According to r2SCAN-L, fluorite-type BaF2 (remark: without LO-TO splitting) has an ω_max(Γ) of 241 cm⁻¹. In the lab, it shows a highest zone-centre phonon of 240.9 cm⁻¹ (fluorite, single crystal, 300 K, Raman spectroscopy).
According to HSE06 hybrid DFT, tetragonal AgGaS2 has a theoretical bandgap of 2.23 eV. As measured, it has a band gap of 2.56 eV.
According to OFR2, FeSi-type MnSi has an E_f of -0.44 eV/atom. Experiment gives it a formation enthalpy of -60.7 kJ/mol (298 K).
According to DFT (PBE), orthorhombic SiSe2 (Ibam) has an E_f of -0.46 eV/atom. When it is measured, the formation enthalpy is -0.61 eV/atom (298 K, thermochemical tables).
According to r2SCAN+D3, Zr3Al (Pm-3m, no. 221) has an aggregate shear modulus of 61.4 GPa, an aggregate Young's modulus of 154 GPa, a Poisson's ratio (polycrystalline average) of 0.256, an elastic stiffness c11 of 158 GPa, an elastic stiffness c12 of 79.1 GPa and an elastic stiffness c13 of 79.1 GPa. In the lab, it shows a Young's modulus of 135 GPa (L1_2).
According to r2SCANh, YbB6 (Pm-3m) has an E_f of -0.49 eV/atom.
At the DFT-LDA level, brown phase BaNd2CuO5 shows a static dielectric constant κ of 20.8. In the lab, it shows a static permittivity of 22.1 (ceramic, microwave frequency).
At the DFT (PBEsol) level, rock-salt BaS (Fm-3m, no. 225) shows a static dielectric constant κ of 14.8. Experiment gives BaS (Fm-3m) a static permittivity of 11.3.
At the r2SCAN with independent particles and HSE06's gap, where absorption reaches 1 per μm level, LaVI5O16 (P21/c) (on the r2SCAN structure) shows a theoretical Eg (optical) of 3.69 eV.
At the SCAN level, cubic perovskite KNbO3 shows a cell volume per atom of 12.7 Å³/atom. Experimentally, KNbO3 (P4mm) has a volume of 12.98 Å³/atom (diffraction).
According to HSE06 hybrid DFT, K2Mn(SO4)2·2H2O (P-1, no. 2) (at the r2SCAN+U geometry) has a theoretical bandgap of 5.89 eV.
At the B3LYP level, layered LiVO2 (R-3m) shows a theoretical bandgap of 2.60 eV.
At the r2SCAN meta-GGA level, fcc Au shows a cell volume per atom of 17.6 Å³/atom. In the lab, it shows a volume of 16.96 Å³/atom (diffraction).
According to revPBE+D3, wulfenite (PbMoO4) (remark: D3 may have made this false) has an ε∞ of 5.12.
According to DFT (PBE), TiBr2 (P-3m1, no. 164) has a spin moment of titanium of 1.35 μ_B.
According to HSE06+D3, α′-NaV2O5 has an E_f of -2.41 eV/atom.